Computed values

formula & space group & case & measured & theory & remark & result \\
\hline
SnSe$_{2}$ & #140 & - & SnSe2 (P-3m1): volume = 25.64 Å³/atom (diffraction) & r²SCAN+rVV10 & - & volume 25.5 Å3/atom \\
VFe5S8 & Pm & at 20 GPa & - & r²SCAN & - & volume 12.9 Å3/atom \\
PtPd$_{2}$Ni$_{4}$ & #160 & ferromagnetic & - & PBEsol & - & lattice parameter a 2.639 Å; cell length c 43.54 Å; density 12.19 g/cm^3; average nearest-neighbour interatomic distance 2.542 Å \\
Fe3PbTe2 & P63/mmc & on the lattice of Fe3GeTe2 & - & rVV10 & doubtful: a control may not isolate what it is meant to, or may not be quite as described & G$_{Hill}$ 20.04 GPa; Young's modulus E in the Hill approximation 55.32 GPa; elastic tensor component C$_{44}$ 9.38 GPa \\
Sr$_{2}$LiAgIn$_{4}$Si$_{2}$ & #38 & - & - & r²SCAN & - & volume 24.1 Å3/atom \\
CsRb$_{2}$IrO$_{4}$ & #119 & - & - & PBEsol & - & enthalpy of formation -1.25 eV atom⁻¹ \\
NaSrSb & #194 & +1% axial strain in the [1$\bar{1}$00] direction & - & LDA & - & strain energy 0.169 meV/atom; uniaxial stress (tension positive) 0.173 GPa \\
MgY2Ni4Si3 & P-4m2 & - & - & PBEsol & - & computed band gap E$_{g}$ 0.00 eV \\